Computed values

Q: What does MACE-MPA-0 (machine-learned potential) give for Ir<sub>2</sub>PtCoSi<sub>4</sub> (space group Pm, monoclinic)?
A: The modulus of rigidity (Hill average) is 89.23 GPa, the Young's modulus E in the Hill approximation is 232.8 GPa, the Hill-averaged Poisson ratio is 0.305, the longitudinal sound speed in the polycrystalline material is 5.351 km/s, the polycrystalline transverse sound velocity is 2.837 km/s and the Debye temperature from elastic constants is 391.1 K.

Q: What does DFT (PBE) give for HgMgSeTe (space group R3m)?
A: The bulk modulus B is 37 GPa.

Q: What does PET-OMat-S (machine-learned potential) give for Rb<sub>3</sub>NaMg<sub>4</sub>F<sub>12</sub> (space group Im-3m, cubic) (+2.25% biaxial strain in the (111) plane)?
A: The energy difference ΔE with respect to the unstrained lattice is 5.633 meV/atom and the half-trace of the in-plane stress tensor (compression negative) is 2.858 GPa.

Task: estimate the CHGNet 0.3.0+D3(BJ) (machine-learned potential) result for Cs<sub>2</sub>Ni<sub>2</sub>Cl<sub>3</sub>I<sub>3</sub> (space group Cm, monoclinic) (+1% uniaxial strain along [001], other dimensions held) (remark: doubtful).
Answer: energy difference ΔE with respect to the unstrained lattice 0.309 meV/atom and uniaxial stress (tension positive) 0.311 GPa

Task: estimate the DFT-LDA result for WMoO<sub>6</sub> (space group Pm, monoclinic) (+1% biaxial strain in the (001) plane) (remark: doubtful).
Answer: conduction-band effective mass 0.81 m_0

Task: estimate the DFT (PBEsol) result for AgGaTe<sub>2</sub> (space group Aem2, orthorhombic).
Answer: volume 30 Å3/atom
In experiments on AgGaTe2 (I-42d), the volume is 29.51 Å³/atom (diffraction).

Task: estimate the DFT (PBEsol) result for Ag<sub>10</sub>Cu<sub>2</sub>Sn<sub>3</sub>Sb (space group Pm, monoclinic).
Answer: D(E) averaged from about 0.4 eV below to about 0.4 eV above E<sub>F</sub> 0.252 states/eV per atom

Q: What does GW (G₀W₀@PBE) give for chalcopyrite MgSiP<sub>2</sub> (+3% biaxial strain in the (001) plane)?
A: The computed lowest direct bandgap is 1.780 eV.
When unstrained MgSiP2 (chalcopyrite, I-42d) is measured, the band gap is 2.03 eV (298 K, pseudodirect, E perpendicular to c, photoconductivity).

Q: What does DFT (PBEsol) give for HfMo<sub>2</sub>TiO<sub>8</sub> (space group P2/m, monoclinic)?
A: The D(E) averaged from about 0.4 eV below to about 0.4 eV above E<sub>F</sub> is 0.443 states/eV per atom, the spin polarization near E<sub>F</sub> is 73.40 % and the max. atomic spin moment m<sub>s</sub> is 0.949 μB.

Task: estimate the r²SCAN+D3(BJ) result for TaNbW<sub>2</sub>S<sub>8</sub> (space group P1, triclinic) (-3% biaxial strain in the (100) plane).
Answer: a-axis length 3.153 angstrom, b lattice parameter 5.476 angstrom, lattice constant c 12.70 angstrom, mass per unit volume 7.016 g/cm3, avg. NN distance r<sub>NN</sub> 2.401 angstrom and minimum distance from Ta to its nearest neighbors 2.419 angstrom

Q: What does PBE+D3(BJ) give for nevskite (BiSe)?
A: The a-axis length is 4.219 angstrom, the lattice constant c is 22.70 angstrom, the mass per unit volume is 8.201 g/cm3, the avg. NN distance r<sub>NN</sub> is 2.935 angstrom and the minimum nearest-neighbour distance for Bi is 2.872 angstrom.
Experimentally, it has a = 5.99 Å (298 K) and a density of 8.4 g/cm³ (hexagonal).

Task: estimate the DFT (PBE) result for B<sub>2</sub>S<sub>2</sub>Te (space group I4<sub>1</sub>md, tetragonal) (at 1.5 GPa).
Answer: ε(0) 9

Q: What does PET-OMat-S (machine-learned potential) give for Pt3Au5 (space group P4mm)?
A: The lowest ω<sub>opt</sub>(Γ) (< 0 if imaginary) is 23.52 cm-1.

Task: estimate the DFT (PBEsol) result for TiO<sub>2</sub> (space group P4<sub>2</sub>/nmc, tetragonal) (on the lattice of HfO2).
Answer: lowest ω<sub>opt</sub>(Γ) (< 0 if imaginary) -124.0 cm-1, direction-averaged optical dielectric constant 8.716, polarization-averaged long-wavelength refractive index 2.952 and extraordinary minus ordinary refractive index -0.582
In experiments on unstrained TiO2 (phase not stated), the refractive index is 2.9 (at 488 nm, 298 K). In experiments on unstrained TiO2 (rutile, P42/mnm), the electronic permittivity is 7.33 (low temperature) and the size of the birefringence is 0.287 (mean value).

Task: estimate the AM05+U result for Cd<sub>2</sub>Zn<sub>3</sub>S<sub>3</sub>Se<sub>2</sub> (space group R3m, rhombohedral) (-3% uniaxial strain along [0001]).
Answer: computed E<sub>g</sub> 1.6 eV

Q: What does MACE-MPA-0 (machine-learned potential) give for VSi<sub>3</sub>C<sub>4</sub> (space group P3m1, trigonal)?
A: The volume is 11 Å3/atom.

Task: estimate the DFT (PBE) result for ZrSi<sub>2</sub>O<sub>6</sub> (space group C222, orthorhombic).
Answer: computed E<sub>g</sub> 5.1 eV

Task: estimate the SCAN result for Ba<sub>2</sub>RuTaO<sub>6</sub> (space group P4/mmm, tetragonal) (+1% biaxial strain in the (001) plane).
Answer: total magnetic moment per atom 0.0 μB per atom

Q: What does DFT (PBE) give for Ca<sub>3</sub>GeSe<sub>4</sub> (space group Pm-3m, cubic)?
A: The conduction-band effective mass is 0.12 m_0.

Task: estimate the MEAM (force field) result for CoCu (space group P-6m2, hexagonal).
Answer: bulk modulus B 178 GPa

Q: What does r²SCAN+rVV10 give for InAg<sub>7</sub>O<sub>4</sub> (space group C2/m, monoclinic) (remark: doubtful: it includes the strain energy of another functional's geometry)?
A: The ΔH<sub>f</sub> is -0.2 eV/atom.

Task: estimate the PW91 result for Cs₂I₆LiSb (space group #225) (6 GPa).
Answer: computed E<sub>g</sub> 1.5 eV

Q: What does DFT (PBE) give for ZrTa (space group Pm-3m, cubic) (remark: doubtful: it includes the strain energy of another functional's geometry)?
A: The E − E(P-3m1) is -38.29 meV/atom.

Task: estimate the vdW-DF result for willemite-II Si<sub>3</sub>N<sub>4</sub>.
Answer: bulk modulus B 234 GPa
In the lab, Si3N4 (P63/m) shows a bulk modulus of 259 GPa (single crystal, from elastic constants measured by Brillouin scattering).